DFT results

r2SCAN+D4 predicts that Pb7O4(BO3)Br3 in C2/c has a lattice constant a of 16.317 Å, a lattice constant b of 8.942 Å, a lattice constant c of 21.371 Å and a cell angle β of 98.09 degrees. vdW-DF-cx predicts that double perovskite Ba2MgWO6 has an energy of formation of -2.93 eV per atom. r²SCAN predicts that Ni2TaAl in Fm-3m has a volume of 13.1 Å³ per atom. As measured, Mg2Pb (Fm-3m) has a = 6.815 Å (293 K, diffraction). HSE predicts that Mg2Pb in Fm-3m has a lattice constant a of 6.835 Å.